When Ge3Si3N8 in R3 is calculated with PBE0, the computed maximum bandgap in the neighbourhood of the Fermi energy is 5.159 eV and the computed E_gap (HOMO-LUMO) is 5.159 eV. We ran DFT-PBEsol on PtPdGeSi (010) in P21/m (d_slab = 7.2 Å) and found that its workfunction is 4.63 eV. When rock salt ScN in Fm-3m is calculated with WC, the average volume per atom is 11.2 Å^3/atom. In experiments on it, the volume is 11.46 Å³/atom (diffraction). We ran DFT-PBEsol on a neutral aluminum-site vacancy (next to 6 Al and 4 Pt) in Pt2CuAl6 in P-3m1 (36-atom simulation cell) and found that its D(E) averaged from about 0.4 eV below to about 0.4 eV above EF is 0.356 states/eV per atom. We ran PET-OMat-S (machine-learned potential) on Fe2GaN3 in Imm2 and found that its Voigt–Reuss–Hill shear modulus is 62.81 GPa, its isotropic Young's modulus in the Voigt–Reuss–Hill (VRH) scheme is 168.8 GPa, its isotropic Poisson ratio (VRH) is 0.344, its isotropic aggregate VP is 6.651 km s⁻¹, its transverse sound velocity vt of the polycrystalline aggregate is 3.245 km s⁻¹ and its Debye temperature from elastic wave velocities is 497.7 K. When a 2D slab of NbHfSe2Te2 in P2/m (number of layers: 2) is calculated with DFT-PBEsol, the D(E) averaged from about 0.2 eV below to about 0.2 eV above EF is 0.555 states/eV per atom. We ran r2SCAN+D3(BJ) on a neutral strontium-site vacancy in Sr2ZrTiO6 in I4/m (relative to the pure elements, supercell of 40 atoms) (remark: doubtful: it includes the strain energy of another functional's geometry) and found that its E_form is 9.92 eV. We ran DFT-PBE on BaPbZr2O6 in P4/mmm (remark: doubtful) and found that its me* is 0.55 mₑ. We ran DFT-r2SCAN on a lanthanum dopant on a barium site in Ba3Ac in P63/mmc (1/18 substitution) and found that its D(E) averaged from about 0.4 eV below to about 0.4 eV above EF is 1.692 states/eV per atom. When PtCoO2 in R-3m is calculated with DFT-PBE, the D(E) averaged from about 0.4 eV below to about 0.4 eV above EF is 0.234 states/eV per atom. We ran DFT-PBE on KInTe2 in I4/mcm and found that its computed bandgap energy is 1.02 eV. When BaSrPb6 in Fm-3m is calculated with DFT-r2SCAN, the D(E) averaged from about 0.4 eV below to about 0.4 eV above EF is 0.423 states/eV per atom.